DFT results

## HfTiN2 (space group P-6m2), on the lattice of HfZrN2
revPBE results
DOS within ~0.2 eV of E$_F$: 0.328 states/eV per atom

## potassium lanthanum ruthenium oxide KLaRu$_2$O$_6$ (space group I-42m, No. 121)
LAK results
DOS within ~0.2 eV of E$_F$: 0.279 states/eV per atom
electron spin polarization in an energy window around E$_F$: -88.59 %
largest atomic spin magnetic moment: 1.427 μB

## FeCo$_3$ intermetallic (space group Pmm2, No. 25)
GGA-PBEsol results
DOS within ~0.2 eV of E$_F$: 1.128 states/eV per atom
avg. Fermi velocity v$_F$: 2.123 10⁵ m/s
electron spin polarization in an energy window around E$_F$: -64.80 %
largest atomic spin magnetic moment: 2.454 μB

## Cu2FeGeS4 (space group I-42m)
GGA-PBEsol results
remark: not the ground state
DOS within ~0.2 eV of E$_F$: 0.316 states/eV per atom
electron spin polarization in an energy window around E$_F$: -63.55 %
largest atomic spin magnetic moment: 3.100 μB
measured: ordered moment 3.5 μB (for Fe, give or take 0.3, at 4.2 K, by neutron diffraction, on a powder)

## NaCd intermetallic (space group Pmmn, No. 59), -1.2% [100] uniaxial strain
WC results
DOS within ~0.2 eV of E$_F$: 0.385 states/eV per atom
E(ε) − E(0): 0.815 meV per atom
uniaxial stress σ (positive in tension): -0.731 GPa

## TiTaAl$_6$ intermetallic (space group Cmmm, No. 65), +3% biaxial strain in (001), no Poisson relaxation
PW91 results
DOS within ~0.2 eV of E$_F$: 0.300 states/eV per atom

## LaFeO3 (space group Pm-3m), on the lattice of LaAlO3
GGA-PBEsol results
DOS within ~0.2 eV of E$_F$: 0.489 states/eV per atom
electron spin polarization in an energy window around E$_F$: -66.06 %
largest atomic spin magnetic moment: 2.257 μB
measured: unstrained LaFeO3 (Pnma): ordered moment 3.77 μB (powder, for Fe, time-of-flight neutron diffraction)

## CuGaO2 (space group P4mm)
r2SCAN+rVV10 results
DOS within ~0.2 eV of E$_F$: 0.318 states/eV per atom
avg. Fermi velocity v$_F$: 5.585 10⁵ m/s

## Ti$_3$Al$_5$ intermetallic (space group P4/mmm, No. 123), in the unit cell of Mo$_3$Al$_5$
LDA results
DOS within ~0.2 eV of E$_F$: 0.598 states/eV per atom

## PtNi3Ge2Si2 (space group Pm), +1.5% biaxial strain in the (100) plane, other dimensions held
GGA-PBE results
DOS within ~0.2 eV of E$_F$: 0.353 states/eV per atom
E(ε) − E(0): 5.852 meV per atom
avg. in-plane stress (+ = tension): 4.466 GPa

## tantalum disulphide, 2D form
GGA-PBEsol results
DOS within ~0.2 eV of E$_F$: 0.503 states/eV per atom

## NiMn intermetallic (space group R-3m, No. 166), (0001) plane strained biaxially by -3%
GGA-PBE results
DOS within ~0.2 eV of E$_F$: 1.540 states/eV per atom
avg. Fermi velocity v$_F$: 2.988 10⁵ m/s

## 3R-NbSe2 (space group R3m), -4.5% biaxial strain in the (0001) plane
optB88-vdW results
DOS within ~0.2 eV of E$_F$: 0.890 states/eV per atom
avg. Fermi velocity v$_F$: 2.487 10⁵ m/s
E(ε) − E(0): 54.61 meV per atom
avg. in-plane stress (+ = tension): -9.020 GPa

## dhcp palladium (space group P6$_3$/mmc, No. 194)
GGA-PBEsol results
DOS within ~0.2 eV of E$_F$: 2.165 states/eV per atom
avg. Fermi velocity v$_F$: 2.377 10⁵ m/s
Hill shear modulus: 46.01 GPa
polycrystalline Young's modulus (Hill): 128.4 GPa
second-order elastic constant C$_{11}$: 268.4 GPa
second-order elastic constant C$_{12}$: 191.1 GPa
measured: Pd (Fm-3m): shear modulus 43 GPa (polycrystal), Young's modulus 117 GPa (99.5% purity)

## indium copper oxide InCuO (space group Cmme, No. 67), P = 6 GPa
GGA-PBE results
remark: doubtful
DOS within ~0.2 eV of E$_F$: 0.142 states/eV per atom

## gold chloride Au$_2$Cl$_3$ (space group R-3c, No. 167), in the unit cell of Li$_2$Cl$_3$
LDA results
DOS within ~0.2 eV of E$_F$: 0.694 states/eV per atom

## Mn3NiN (space group Pm-3m)
LDA results
DOS within ~0.2 eV of E$_F$: 1.332 states/eV per atom
largest atomic spin magnetic moment: 0.000 μB
electron spin polarization in an energy window around E$_F$: -9.93 %

## La$_2$Pd$_3$IrGa$_4$ intermetallic (space group P4mm, No. 99)
WC results
DOS within ~0.2 eV of E$_F$: 0.837 states/eV per atom

## GeTaCSn (space group P3m1, No. 156)
rev-vdW-DF2 results
DOS within ~0.2 eV of E$_F$: 0.515 states/eV per atom

## titanium tantalum oxide TiTaO$_4$ (space group I-4m2, No. 119)
GGA-PBE results
DOS within ~0.2 eV of E$_F$: 0.691 states/eV per atom
electron spin polarization in an energy window around E$_F$: 88.95 %
largest atomic spin magnetic moment: 0.653 μB

## ordered W$_{0.5}$Mo$_{0.5}$Si$_2$ (space group P4/mmm, No. 123)
optB86b-vdW results
DOS within ~0.2 eV of E$_F$: 0.087 states/eV per atom

## CsCl-type LiAu (space group Pm-3m), +4.5% shear strain between [001] and [110]
PBE+D3(BJ) results
DOS within ~0.2 eV of E$_F$: 0.267 states/eV per atom
E(ε) − E(0): 4.911 meV per atom
shear stress σ$_s$: 2.416 GPa

## InGa$_3$P$_3$Sb (space group Pmm2, No. 25), +2.4% [100] uniaxial strain
PBEsol+D3(BJ) results
DOS within ~0.2 eV of E$_F$: 0.013 states/eV per atom

## Mg$_5$LaY$_4$ intermetallic (space group P4/mmm, No. 123), -0.5% [100] uniaxial strain
GGA-PBE results
DOS within ~0.2 eV of E$_F$: 1.236 states/eV per atom
E(ε) − E(0): 0.031 meV per atom
uniaxial stress σ (positive in tension): -0.094 GPa